First-principles data

When Al3GaO6 [#8] (under biaxial strain of -4.5% in the (010) plane) is calculated with DFT (LDA), the effective mass of electrons is 0.37 m₀.

We ran DFT-PBEsol on SnZnGe2N4 [#8] and found that its volume is 13 Å3/atom.

We ran DFT-PBEsol on magnesium diboride [#191] (cell parameters taken from AlB2) and found that its average nearest-neighbor distance is 1.948 Å and its average nearest-neighbor distance at the 12-coordinate Mg site is 2.379 Å.

We ran WC on BVO [#115] and found that its density of states at the Fermi energy is 0.284 states/eV per atom.

When wurtzite gallium phosphide [#186] (under biaxial strain of +1.5% in the (0001) plane) is calculated with TASK, the calculated band gap is 1.9 eV. In experiments on GaP (wurtzite, P63mc), the band gap is 2.13 eV (nanostructure, 4 K).

When SnGe2C3 [#9] (Cc ordered phase) is calculated with PET-MAD-S 1.6 (machine-learned potential), the volume is 13 Å3/atom.

When a 2D sheet of Al2SeS (biaxially strained in plane by -1.5%) is calculated with PBE+D3 (remark: doubtful), the E_vac − E_VBM is 6.1 eV.

We ran r2SCAN+rVV10 on Ga2B4N5As [#8] and found that its crystallographic density Dx is 3.555 g/cm^3, its average nearest-neighbor distance is 1.565 Å, its a-axis length is 14.66 Å, its lattice constant b is 2.578 Å, its length of lattice vector c is 8.855 Å and its lattice parameter β (conventional cell) is 113.8 deg.

We ran DFT-PBEsol on Hf5CuSn3 [#193] and found that its a-axis length is 8.485 Å, its length of lattice vector c is 5.751 Å, its crystallographic density Dx is 12.15 g/cm^3, its average nearest-neighbor distance is 2.785 Å, its shortest Sn nearest-neighbour distance is 2.905 Å and its maximum first-shell Sn–neighbour separation r_max is 3.586 Å. When Hf5CuSn3 (P63/mcm) is measured, a = 8.51 Å (X-ray powder diffraction).

We ran PBE0@PBE on Zn2SnSiO6 [#146] and found that its calculated band gap is 4.4 eV.

When Cu2BrI [#160] is calculated with PET-OMat-S (machine-learned potential) (remark: without LO-TO splitting), the top zone-centre optical mode is 153 cm^-1.

We ran DFT-PBE on TiTa3NbC5 [#44] and found that its DOS within ~0.2 eV of EF is 0.311 states/eV per atom.

We ran DFT-PBE on Al4P3N [P-43m] and found that its elastic constant C44 is 72.08 GPa, its ν (Hill average) is 0.261, its estimated Vickers hardness (empirical correlation) is 8.520 GPa, its vL (polycrystal) is 8.318 km s⁻¹, its vt (polycrystal) is 4.733 km s⁻¹ and its Debye temperature from elastic constants is 601.0 K.

We ran DFT-r2SCAN on HfTiMo2 [P2/m] (at 1.5 GPa) and found that its volume is 17 Å3/atom.

When GeSi3 [Imm2] (+1% biaxial strain in the (010) plane) is calculated with PBE0@PBE, the calculated band gap is 1.5 eV.

When MgZn4S5 [R3m] is calculated with DFT-PBE, the effective mass of electrons is 0.18 m₀.